[SevenNet-0+D3(BJ) (machine-learned potential)] Bi3SbS6 [R3m, no. 160]: B0 = 37 GPa
[SevenNet-0 (machine-learned potential)] Sc6InN7 [R-3m, no. 166], under biaxial strain of +2% in the (0001) plane, other dimensions fixed: energy difference ΔE with respect to the unstrained lattice = 12.59 meV/atom, avg. in-plane stress (+ = tension) = 8.499 GPa
[DFT-PBEsol] YTaO4 [P-4m2, no. 115]: volume = 11.2 Å³/atom; vs expt.: YTaO4 (P2/c): volume 12.25 Å³/atom (diffraction)
[DFT-r2SCAN] HfZrTi2O8 [I-4m2, no. 119]: average electron effective mass = 1.29 m_e
[PET-OMat-S (machine-learned potential)] Zn2SSe [P3m1], +0.8% biaxial strain in the (0001) plane: volume = 22.2 Å³/atom
[rev-vdW-DF2] hexagonal BN, +2% uniaxial deformation along [11-20] (remark: doubtful): hole effective mass (harmonic mean over directions) = 0.987 m_e
[DFT-PBE] cubic BaTiO3, +0.75% [110]/[001] shear strain: τ_shear = 0.893 GPa
[MACE-MPA-0 (machine-learned potential)] beta-WC, -0.5% equibiaxial strain in (110): energy difference ΔE with respect to the unstrained lattice = 0.686 meV/atom, avg. in-plane stress (+ = tension) = -2.185 GPa
[DFT-PBE] ordered Sn0.2Si0.8 [Cm, no. 8], -0.5% equibiaxial strain in (010) (remark: doubtful: the gap is so narrow that the bands may be inverted): hole effective mass (harmonic mean over directions) = 0.183 m_e
[DFT-PBEsol] ordered Sn0.25Si0.75C [P-43m, no. 215], -3.6% uniaxial deformation along [111]: volume = 11.3 Å³/atom
[PBE0@PBE] ordered Mg0.5Zn0.5O [P3m1, no. 156]: theoretical band gap = 4.24 eV; vs expt.: Mg0.5Zn0.5O (alloy, P63mc): band gap 4.5 eV (film)
[DFT-PBE] ZnSn2CdO4 [P4mm, no. 99]: heat of formation = -1.24 eV atom⁻¹